Sn2STe in R-3m, #166; SCAN; average volume per atom: 27.9 Å3/atom
TbAl4 in Imma, #74; GGA-PBEsol; average volume per atom: 18.4 Å3/atom
Ni3Pb2S2 in R-3m, -1.5% biaxial strain in the (0001) plane; DFT-LDA; average volume per atom: 16.3 Å3/atom; vs observed: unstrained Ni3Pb2S2 (R-3m): volume 17.51 Å³/atom (diffraction)
CdHgZn3S5 in R3m, #160, -0.8% biaxial strain in the (0001) plane; WC; average volume per atom: 21.5 Å3/atom
GeC3O8 in C2, +1.5% biaxial strain in the (001) plane; MACE-MPA-0 (machine-learned potential); average volume per atom: 9.6 Å3/atom
SiSn in P63/mmc, #194; GGA-PBEsol; average volume per atom: 21.9 Å3/atom
SnPb3 in P-4m2, #115; PET-MAD-S 1.6 (machine-learned potential); average volume per atom: 39.8 Å3/atom
Hf2PtNiSn2 in R3m, -1.5% biaxial strain in the (0001) plane; GGA-PBEsol; average volume per atom: 19.3 Å3/atom
CdSn5O6 in Cm, #8, +1.5% uniaxial strain along [100]; DFT-LDA; average volume per atom: 16.8 Å3/atom
Pb2ZrTiO6 in Pmm2, #25, +0.75% biaxial strain in the (010) plane; GGA-PBEsol; average volume per atom: 13.7 Å3/atom
Pd4GeTi in P-6m2, #187; GGA-PBEsol; average volume per atom: 14.8 Å3/atom
HfZrO4 in Pmmn, #59, +1.6% biaxial strain in the (001) plane; PET-OMat-S (machine-learned potential); average volume per atom: 11.7 Å3/atom
ZnMn2O4 in I41/amd, #141, -2.4% uniaxial strain along [001]; GGA-PBEsol (remark: not the ground state); average volume per atom: 10.6 Å3/atom; vs observed: unstrained ZnMn2O4 (I41/amd): volume 10.80 Å³/atom (diffraction)
HfSiO4 in I41/amd; PET-OMAD-S (machine-learned potential); average volume per atom: 10.7 Å3/atom; vs observed: volume 10.73 Å³/atom (diffraction)
WO3 in Pm-3m, #221, -2% biaxial strain in the (001) plane; GGA-PBE; average volume per atom: 13.6 Å3/atom; vs observed: unstrained WO3 (P21/c): volume 13.24 Å³/atom (diffraction)
PtPdNi2Ge4 in Pm, -1% biaxial strain in the (001) plane; PET-OMat-S (machine-learned potential); average volume per atom: 15.2 Å3/atom
FeCoTe2 in Imm2, #44; MACE-MPA-0 (machine-learned potential); average volume per atom: 18.1 Å3/atom
KLiTa2O6 in R3, #146, at 6 GPa; GGA-PBE; average volume per atom: 12.0 Å3/atom
YAgTi2O6 in Pmn21, #31; PW91; average volume per atom: 11.5 Å3/atom
ZrSi in P63/mmc, #194, -0.8% biaxial strain in the (0001) plane; GGA-PBEsol; average volume per atom: 19.9 Å3/atom; vs observed: unstrained ZrSi (Cmcm): volume 17.49 Å³/atom (diffraction)
HfZrN2 in P-6m2, +0.8% biaxial strain in the (0001) plane; PET-OMAD-S (machine-learned potential); average volume per atom: 11.7 Å3/atom
CdAl2O4 in R3m, #160; MACE-MPA-0 (machine-learned potential); average volume per atom: 11.3 Å3/atom
L12 TiPt3 in Pm-3m; rSCAN; average volume per atom: 15.1 Å3/atom; vs observed: volume 14.80 Å³/atom (diffraction)
gamma-Si3N4 in Fd-3m, #227; revPBE; average volume per atom: 8.6 Å3/atom; vs observed: Si3N4 (P63/m): volume 10.39 Å³/atom (200 K, diffraction)
zinc-blende ZnTe, +1% biaxial strain in the (001) plane; GGA-PBE; average volume per atom: 29.8 Å3/atom; vs observed: unstrained ZnTe (F-43m): volume 28.22 Å³/atom (diffraction)
HfGe3O8 in Cmmm, #65; PET-OMat-S (machine-learned potential); average volume per atom: 10.5 Å3/atom
B2 MgAu; GGA-PBE; average volume per atom: 18.0 Å3/atom; vs observed: volume 17.31 Å³/atom (diffraction)
Ga3NPAs in Imm2, #44; PBEsol+D3(BJ); average volume per atom: 17.5 Å3/atom
CoAgCu2 in P4/mmm, at 2.5 GPa; EAM (force field); average volume per atom: 13.1 Å3/atom
lonsdaleite (C), +1% biaxial strain in the (0001) plane; GGA-PBEsol; average volume per atom: 5.7 Å3/atom; vs observed: unstrained C (P63/mmc): volume 5.56 Å³/atom (diffraction)
MgCd2ZnTe4 in Cm, #8, -0.5% uniaxial strain along [001]; GGA-PBE; average volume per atom: 34.0 Å3/atom
GeSn7 in P-43m, -1.6% uniaxial strain along [110]; optB88-vdW; average volume per atom: 34.7 Å3/atom